Simulation summary

Calculations on orthorhombic InGaPSb in P222_1, orthorhombic ((001)-plane biaxial strain: +3%) with r2SCAN yield a lattice constant a of 6.195 Å, a lattice constant b of 6.217 Å, a lattice constant c of 5.807 Å, a density of 5.009 g/cm³, a mean distance to the nearest neighbour of 2.554 Å and a shortest distance from Sb to its first shell of neighbours of 2.669 Å.
Calculations on CuAu-ordered In0.5Ga0.5P in P-4m2, tetragonal ((001)-plane biaxial strain: +2.4%) with PBEsol yield a lattice constant a of 4.085 Å, a lattice constant c of 5.549 Å, a density of 4.421 g/cm³, a mean distance to the nearest neighbour of 2.438 Å, a shortest distance from Ga to its first shell of neighbours of 2.405 Å and a longest distance from Ga to its first shell of neighbours of 2.405 Å.
Calculations on tetragonal AgSe in I4/m, tetragonal ([001] axis strained uniaxially by +2.4%) with r2SCAN yield a lattice constant a of 8.651 Å, a lattice constant c of 5.355 Å, a density of 6.194 g/cm³, a mean distance to the nearest neighbour of 2.543 Å, a shortest distance from Ag to its first shell of neighbours of 2.543 Å and a longest distance from Ag to its first shell of neighbours of 2.719 Å.
Calculations on beta-krypton(II) fluoride with HSE06+D3 yield a lattice constant a of 4.651 Å, a lattice constant c of 5.851 Å, a density of 3.196 g/cm³, a mean distance to the nearest neighbour of 1.878 Å, a shortest distance from Kr to its first shell of neighbours of 1.878 Å and a longest distance from Kr to its first shell of neighbours of 1.878 Å. As measured, KrF2 (P42/mnm) has a = 4.585, c = 5.827 Å (193 K). As measured, KrF2 (solid) has a density of 3.24 g/cm³ (tetragonal, calculated from lattice constants, X-ray).
With r2SCAN, we obtain for rhombohedral GeC (germanium carbide) in R-3m, rhombohedral a lattice constant a of 3.228 Å, a lattice constant c of 16.40 Å, a density of 5.698 g/cm³ and a mean distance to the nearest neighbour of 1.786 Å.
Calculations on cubic CaNi3O4 in Pm-3n, cubic with r2SCAN yield a lattice constant a of 5.408 Å, a density of 5.881 g/cm³ and a mean distance to the nearest neighbour of 1.966 Å.
Calculations on triclinic Ba8Cu3Au3Zn2 in P1, triclinic with r2SCAN yield a lattice constant a of 6.588 Å, a lattice constant b of 6.588 Å, a lattice constant c of 13.38 Å, a density of 6.125 g/cm³ and a mean distance to the nearest neighbour of 2.964 Å.
Calculations on In3Al2P2N2As in Pm (+2% uniaxial strain along [001]) with r2SCAN yield a lattice constant a of 6.570 Å, a lattice constant b of 3.790 Å, a lattice constant c of 15.97 Å, a density of 4.753 g/cm³, a mean distance to the nearest neighbour of 2.201 Å and a shortest distance from Al to its first shell of neighbours of 1.898 Å.
Calculations on rhombohedral PbSnO3 (lead metastannate) in R-3, rhombohedral (at 10 GPa) with HSE06 yield a lattice constant a of 5.396 Å, a lattice constant c of 17.27 Å, a density of 8.555 g/cm³, a mean distance to the nearest neighbour of 2.081 Å and a mean distance from the Pb site to its 6 nearest neighbours of 2.612 Å. Experimentally, PbSnO3 (phase not stated) at ambient pressure has a density of 8.1 g/cm³.
With r2SCAN, we obtain for Rb2K2Ag2AsP in P1 a lattice constant a of 6.050 Å, a lattice constant b of 6.306 Å, a lattice constant c of 6.613 Å, a density of 3.879 g/cm³ and a mean distance to the nearest neighbour of 2.947 Å.
With r2SCAN, we obtain for Pd5AuBi4 in Immm a lattice constant a of 3.899 Å, a lattice constant b of 8.723 Å, a lattice constant c of 12.55 Å, a density of 12.18 g/cm³, a mean distance to the nearest neighbour of 2.805 Å and a shortest distance from Pd to its first shell of neighbours of 2.749 Å.
With HSE06, we obtain for hexagonal AgAlO2 (silver aluminium oxide) in P6_3/mmc, hexagonal a lattice constant a of 2.889 Å, a lattice constant c of 12.22 Å, a density of 6.276 g/cm³, a mean distance to the nearest neighbour of 1.966 Å, a shortest distance from Al to its first shell of neighbours of 1.921 Å and a longest distance from Al to its first shell of neighbours of 1.921 Å. Experimentally, AgAlO2 (P63/mmc) has a = 2.896, c = 12.219 Å (structure determination).
With r2SCAN, we obtain for CaSc2Pt3 in P4/mmm (+3% uniaxial strain along [001]) a lattice constant a of 3.287 Å, a lattice constant c of 10.60 Å, a density of 10.37 g/cm³, a mean distance to the nearest neighbour of 2.847 Å, a shortest distance from Pt to its first shell of neighbours of 2.766 Å and a longest distance from Pt to its first shell of neighbours of 3.287 Å.
Calculations on monoclinic TiPdAu6 in C2/m, monoclinic ([100] axis strained uniaxially by -2%) with r2SCAN yield a lattice constant a of 8.810 Å, a lattice constant b of 4.147 Å, a lattice constant c of 8.360 Å, a density of 16.44 g/cm³, a mean distance to the nearest neighbour of 2.826 Å and a shortest distance from Ti to its first shell of neighbours of 2.833 Å.
Calculations on trigonal InAl5AsSb5 in P3m1, trigonal with r2SCAN yield a lattice constant a of 4.365 Å, a lattice constant c of 21.33 Å, a density of 4.403 g/cm³ and a mean distance to the nearest neighbour of 2.637 Å.
With r2SCAN, we obtain for Sr3Ca3Zn2 in Pmma a lattice constant a of 5.468 Å, a lattice constant b of 10.08 Å, a lattice constant c of 10.92 Å, a density of 2.834 g/cm³ and a mean distance to the nearest neighbour of 3.348 Å.